Simulation summary

- bixbyite Y2O3: BLYP lattice constant a 10.756 Å [observed: a = 10.604 Å (bixbyite)]
- gray As [R-3m, No. 166]: AM05 lattice constant a 3.777 Å, lattice constant c 10.165 Å [observed: a = 3.768, c = 10.574 Å (arsenic type)]
- pyrite-type PtSb2: optB86b-vdW lattice constant a 6.517 Å [observed: a = 6.44 Å]
- gamma-CsPbI3: RPBE lattice constant a 9.279 Å, lattice constant b 12.974 Å, lattice constant c 9.061 Å [observed: a = 10.455, b = 4.801, c = 17.773 Å (powder X-ray diffraction, on the paper's own axes)]
- ZrTe3O8 [Ia-3, No. 206]: PBEsol lattice constant a 11.269 Å [observed: a = 11.308 Å (293 K, diffraction)]
- Tm2CdS4 [Fd-3m]: PBE0 lattice constant a 11.123 Å [observed: a = 11.1 Å (spinel)]
- hexagonal Pd2Si: vdW-DF3-opt2 lattice constant a 6.483 Å, lattice constant c 3.509 Å [observed: a = 6.49, c = 3.43 Å (C22)]
- H-phase Ti2CS: BEEF-vdW lattice constant a 3.208 Å, lattice constant c 11.258 Å [observed: a = 3.21, c = 11.2 Å (hexagonal)]
- 2H-SnS2: B3LYP (remark: it relaxed far from the starting structure) lattice constant a 3.740 Å, lattice constant c 8.835 Å [observed: a = 3.649 Å (powder X-ray diffraction)]
- WTe2 [Pmn2_1, No. 31]: HSE06+D3 lattice constant a 3.435 Å, lattice constant b 6.190 Å, lattice constant c 13.362 Å [observed: a = 3.496, b = 6.282, c = 14.073 Å (orthorhombic Td, earlier experimental lattice parameter, on the paper's own axes)]
- NdTe2 [P4/nmm, No. 129]: HSE06 lattice constant a 4.481 Å, lattice constant c 9.132 Å [observed: a = 4.377, c = 9.06 Å (Cu2Sb type)]
- hcp Ru [P63/mmc]: PBE0 lattice constant a 2.684 Å, lattice constant c 4.230 Å [observed: a = 2.7, c = 4.27 Å (hcp, 298 K)]